DFT results

orthorhombic K$_2$PtS$_2$ (space group Immm) was studied in PET-OMAD-S (machine-learned potential), where its average κ$_L$ at room temperature equals 2.956 W/mK and its isotopically pure lattice thermal conductivity κ$_{pure}$ at room temperature, averaged over x, y and z equals 2.977 W/mK.
Within SevenNet-l3i5 (machine-learned potential), hexagonal CsYS$_2$ (space group P6$_3$/mmc) is found to have a cell volume per atom of 29.6 Å³/atom.
c-boron nitride was studied in HISS, where its computed E$_g$^dir equals 11.71 eV. Experiment gives BN (hexagonal (layered), P63/mmc) a smallest direct gap of 6.42 eV (film, 300 K, photocurrent excitation spectroscopy).
tetragonal hafnium(IV) silicate (space group I4$_1$md) was studied in PBEsol, where its formation energy per atom equals -3.07 eV/atom. In the lab, HfSiO4 (hafnon (zircon structure), I41/amd) shows a formation enthalpy of -2050.6 kJ/mol (298 K, drop solution calorimetry).
rhombohedral Cd$_2$Fe$_3$Si (space group R$\bar{3}$m) (+2.4% (0001) biaxial strain) was studied in PBEsol, where its DOS within ~0.2 eV of E$_F$ equals 0.776 states/eV per atom, its spin polarisation in the vicinity of the Fermi level equals -55.31 %, its largest on-site spin moment equals 2.057 μ_B and its avg. in-plane stress (+ = tension) equals 5.494 GPa.
Within r2SCAN, tetragonal zircon bismuth orthovanadate is found to have a crystal density of 6.240 g/cm³, a mean nearest-neighbor separation of 1.830 Å, an a-axis lattice constant of 7.309 Å, a c-axis length of 6.454 Å and a mean interatomic distance between bismuth and its 8 nearest neighbouring atoms of 2.449 Å. Measurements on it find a density of 6.25 g/cm³ (dreyerite, X-ray) and a = 7.307, c = 6.466 Å.
orthorhombic ordered Sr$_{0.5}$Ca$_{0.5}$SnO$_3$ (space group Pmc2$_1$) was studied in r2SCAN, where its formation energy per atom equals -2.48 eV/atom.
Sr2PbO4 (space group I4/mmm) was studied in PBEsol, where its lowest optical phonon frequency at Γ (imaginary shown as negative) equals -68.31 cm⁻¹, its average electronic part of the relative permittivity equals 4.687, its directionally averaged long-wavelength refractive index equals 2.165 and its optical birefringence (extraordinary minus ordinary) equals -0.015.
Within MACE-MPA-0 (machine-learned potential), tetragonal iridium(IV) oxide (space group P4$_2$/mnm) is found to have a cell volume per atom of 11.1 Å³/atom. As measured, IrO2 (P42/mnm) has a volume of 10.68 Å³/atom (diffraction).
Within rSCAN, orthorhombic PdAg (space group Pmma) is found to have a DOS within ~0.4 eV of E$_F$ of 0.509 states/eV per atom.
Within PBEsol, monoclinic ordered Hg$_{0.25}$Zn$_{0.75}$Te$_{0.25}$S$_{0.75}$ (space group Cm) (remark: doubtful: the gap is so narrow that the bands may be inverted) is found to have a reciprocal of the direction-averaged inverse hole effective mass of 0.195 mₑ.
trigonal LaInCN$_2$O$_2$ (space group P3m1) was studied in r2SCAN (remark: doubtful), where its reciprocal of the direction-averaged inverse hole effective mass equals 1.796 mₑ.